Simulation summary

Ba₂CaHf₃O₉ [P-3m1]; SevenNet-0 (machine-learned potential); C44: 89.51 GPa; isotropic Poisson ratio (VRH): 0.271; aggregate compressional wave velocity VP: 6.112 km/s; shear sound speed (polycrystalline): 3.426 km/s; Debye temperature from elastic wave velocities: 465.5 K
Ag₂PbAsI [P3m1], (0001) biaxial strain, ε∥ = +1.5%, ε⊥ = 0; PBE+D3; strain energy per atom: 2.989 meV/atom; mean in-plane stress (negative in compression): 1.108 GPa
nickel; r²SCAN; net spin moment: 0.74 μB per atom [measured: saturation moment per atom 0.6 μB (bulk value)]
GeSi5 [Cm], +1.2% biaxial strain in the (001) plane; r²SCAN; unit-cell edge length a: 10.91 Å; b lattice parameter: 3.901 Å; unit-cell edge length c: 12.64 Å; theoretical density: 2.628 g/cm³; mean nearest-neighbor separation: 2.368 Å; smallest first-neighbour distance of germanium: 2.399 Å
Li₂La₂Ti₃O₁₀ [I4/mmm]; GGA-PBEsol; cell volume per atom: 11.4 Å³ per atom
CuZn₃O₄ [Cm]; GGA-PBEsol; cell volume per atom: 11.7 Å³ per atom
sinoite (disilicon dinitride oxide), +2.4% strain along the [010] axis, no transverse cell relaxation; GGA-PBE (remark: without LO-TO splitting); top zone-centre optical mode: 1033 cm-1
Eu₆Hf₃Zr₂S₁₆ [I4/mmm]; PBE+U; cell volume per atom: 25.0 Å³ per atom
anhydrite II (calcium sulphate), +1.6% strain along the [100] axis, no transverse cell relaxation; LDA; strain energy per atom: 1.415 meV/atom; σ_uniaxial (tensile > 0): 2.254 GPa
SnGe [P3m1]; rSCAN; computed electronic band gap: 0.00 eV
MgMnO2 [R-3m]; GGA-PBEsol (remark: not the ground state); theoretical density: 4.584 g/cm³; mean nearest-neighbor separation: 2.140 Å; unit-cell edge length a: 3.052 Å; unit-cell edge length c: 14.99 Å; average distance from the Mn site to its 6 nearest neighbors: 2.201 Å
Au₃As [Pm-3m]; LDA (remark: doubtful); average Fermi velocity: 8.626 10⁵ m/s
Pb₄STe₃ [Pm]; GGA-PBEsol; ΔHf: -0.39 eV per atom
cubic BTO, biaxially strained by -0.8% in the (001) plane; PET-MAD-S 1.6 (machine-learned potential); strain energy per atom: 1.750 meV/atom; mean in-plane stress (negative in compression): -2.786 GPa
rock-salt MgSe [Fm-3m]; r²SCAN; cell volume per atom: 20.4 Å³ per atom
CuGaSTe [R3m], +1% uniaxial deformation along [0001]; PET-MAD-S 1.6 (machine-learned potential); strain energy per atom: 0.644 meV/atom; σ_uniaxial (tensile > 0): 0.888 GPa
InGa2AlO6 [Cm], -1% uniaxial strain along [001]; GGA-PBE; distance from gallium to the furthest atom in its first coordination sphere: 1.901 Å; strain averaged over the two transverse directions: 0.332 %
CaGa4O7 [C2/c], -3% uniaxial strain along [001]; PET-MAD-S 1.6 (machine-learned potential); strain energy per atom: 5.819 meV/atom; σ_uniaxial (tensile > 0): -4.495 GPa
Ti3Cr3Al2C4 [P-3m1]; GGA-PBEsol; cell volume per atom: 11.0 Å³ per atom
Ni₅Zn₄Ga [P4/m]; GGA-PBEsol (remark: doubtful: it includes the strain energy of another functional's geometry); ΔHf: -0.28 eV per atom
TiW [Cmmm], +2.4% uniaxial deformation along [001]; PET-MAD-S 1.6 (machine-learned potential); cell volume per atom: 16.2 Å³ per atom
CuPt₂FeO₄ [C2/m]; PET-OMat-S (machine-learned potential) (remark: doubtful: it relaxed to a cell whose proportions differ from the given one's by over 8%); K0: 152 GPa
InGaAlN₃ [P3m1]; SevenNet-l3i5 (machine-learned potential); lowest optical phonon frequency at Γ (imaginary shown as negative): 58.21 cm-1
WMoSe₄, sheet; SCAN; IP: 5.41 eV
Bi₅SbTe₉, sheet, biaxially strained in plane by -1%; GGA-PBEsol; CBM depth below vacuum: 4.27 eV
aluminum oxide [R-3]; vdW-DF; relative total energy (C2/m phase taken as zero): 81.19 meV/atom
body-centered cubic ruthenium metal; AM05 (remark: doubtful: the cell is unstable against strain in DFT); C11: 60.73 GPa; C12: 447.1 GPa; C44: 197.9 GPa
BaCaZr₂O₆ [P4/mmm]; GGA-PBEsol; C33: 337.9 GPa; C44: 44.81 GPa; isotropic Poisson ratio (VRH): 0.299; aggregate compressional wave velocity VP: 7.059 km/s; shear sound speed (polycrystalline): 3.781 km/s; Debye temperature from elastic wave velocities: 519.2 K
silver indium diselenide [R-3m]; LDA; ΔHf: -0.33 eV per atom [measured: AgInSe2 (I-42d): formation enthalpy -241.8 kJ/mol]
MoZrCN [P4/mmm]; GGA-PBE; ΔHf: -0.76 eV per atom
copper metasilicate [Ibam]; GGA-PBE; cell volume per atom: 12.0 Å³ per atom [measured: CuSiO3 (R-3): volume 15.50 Å³/atom (diffraction)]
PdCo3GeSi3 [R3], +1% biaxial strain in the (0001) plane; GGA-PBE; density of states N(E) averaged over approximately EF ± 0.2 eV: 0.443 states/eV per atom; strain energy per atom: 2.120 meV/atom; mean in-plane stress (negative in compression): 2.770 GPa